Bi2RuScO6 [R3] / MACE-MPA-0 (machine-learned potential) / bulk modulus B0 96 GPa
La3Al [Pm-3m], same cell size and shape as La3Sn / PET-OMat-S (machine-learned potential) / bulk modulus B0 31 GPa
rock-salt LaSe [Fm-3m] / PBEsol / bulk modulus B0 78 GPa [lab value: bulk modulus 74 GPa (powder, synchrotron X-ray diffraction in a diamond anvil cell)]
PbCuO2 [P4/mmm] / MACE-MPA-0 (machine-learned potential) / bulk modulus B0 103 GPa
Ba2AlNbO6 [P4/mmm], on the lattice of Pb2AlNbO6 / PBE / bulk modulus B0 194 GPa
PtCoSi4 [R-3m] / MACE-MPA-0 (machine-learned potential) / bulk modulus B0 164 GPa
Sn5GeC4 [Imm2] / PET-MAD-S 1.6 (machine-learned potential) / bulk modulus B0 106 GPa
LiBaH3 [Pm-3m] / r2SCAN / bulk modulus B0 39 GPa
SiGe [P3m1] / LDA / bulk modulus B0 85 GPa
SnSiO4 [C2221] / PBE / bulk modulus B0 14 GPa
BaGa2O4 [Cc] / MACE-MPA-0 (machine-learned potential) / bulk modulus B0 72 GPa
SnHgSTe [Pmm2] / LDA / bulk modulus B0 39 GPa